Q: What does MN12-SX give for gamma-brass In₄Cu₉?
A: The computed band gap is 0.00 eV.

Q: What does optPBE-vdW give for Ga₃ZnAu₂ (#224)?
A: The computed band gap is 0.00 eV.

Q: What does DFT-HSE06 give for NiPd4Se (C2/m) (on the lattice of Pd4PtSe)?
A: The computed band gap is 0.00 eV.

Task: estimate the DFT-r2SCAN result for SnGe₄Se₅ (#71) (uniaxial [001] strain of -1%).
Answer: computed band gap 0.00 eV

Q: What does DFT-r2SCAN give for YNa₂KCl₆ (#146) ((0001) in-plane biaxial strain of -3%)?
A: The computed band gap is 5.87 eV.

Q: What does r²SCAN0 give for CN6O (Pnma) (+0.75% biaxial strain in the (001) plane)?
A: The computed band gap is 5.83 eV.

Task: estimate the DFT-PBEsol result for Ag₃Mn (#221) (remark: not the ground state).
Answer: computed band gap 0.00 eV

Q: What does DFT (LDA) give for Na2TlNbO4 (I-42m)?
A: The computed band gap is 3.31 eV.

Q: What does OFR2 give for RuScNa₂O₆ (#123) (ordered, space group P4/mmm, 33% unlike pairs)?
A: The computed band gap is 0.00 eV.

Task: estimate the DFT-HSE06 result for monoclinic barium bismuth oxide (#12).
Answer: computed band gap 0.93 eV

Task: estimate the B1WC result for InGa5AsSb5 (P3m1).
Answer: computed band gap 0.82 eV

Q: What does HSE12s give for plutonium dodecaboride (PuB₁₂) (#225) (uniaxial [001] strain of +1%)?
A: The computed band gap is 0.00 eV.

Q: What does AM05 give for Ag2SbGaTe4 (Aem2)?
A: The computed band gap is 0.32 eV.

Q: What does r²SCAN+D3(BJ) give for C6H12AgN2O8 (P-1) (at 2 GPa)?
A: The computed band gap is 0.00 eV.

Q: What does DFT-HSE06 give for ZnHg₃Se₄ (#38) ((100) in-plane biaxial strain of +1%)?
A: The computed band gap is 0.23 eV.

Q: What does HSE06+D3 give for ZrHf₃S₈ (#166) (+3.6% strain along the [11̄00] axis, no transverse cell relaxation)?
A: The computed band gap is 1.91 eV.

Q: What does DFT-HSE06 give for In₂SiO₅ (#62) (at the lattice parameters of Y₂SiO₅)?
A: The computed band gap is 3.16 eV.

Q: What does LC-ωPBE give for AuSrSe₂ (#12)?
A: The computed band gap is 5.41 eV.

Q: What does HSE06+D3 give for rhombohedral dibismuth tritelluride (#166) (uniaxial [0001] strain of +2.4%)?
A: The computed band gap is 0.99 eV.
When unstrained Bi2Te3 (R-3m) is measured, the band gap is 0.14 eV (300 K, optical absorption).

Task: estimate the sX-LDA result for stannite HgCu₂GeS₄ (#121).
Answer: computed band gap 1.28 eV
When HgCu2GeS4 (high-temperature orthorhombic, Pmn21) is measured, the band gap is 1.6 eV.

Q: What does vdW-DF-C09 give for Ca₃SrPo₄ (#221)?
A: The computed band gap is 1.59 eV.

Q: What does GAM give for barium iron tantalate (Ba₂FeTaO₆) (#123) ((001) plane strained biaxially by +1.6%, remaining dimensions unchanged) (remark: not the ground state)?
A: The computed band gap is 0.00 eV.

Task: estimate the MS1 result for AgAuCl₆ (#149) (under 1.5 GPa pressure).
Answer: computed band gap 0.50 eV

Task: estimate the DD-PBE0 result for elemental nitrogen (N) (#136) (under 2 GPa pressure).
Answer: computed band gap 12.65 eV
In the lab, N2 (Pa-3) shows an optical gap of 8.5 eV (film, 6 K, VUV absorption).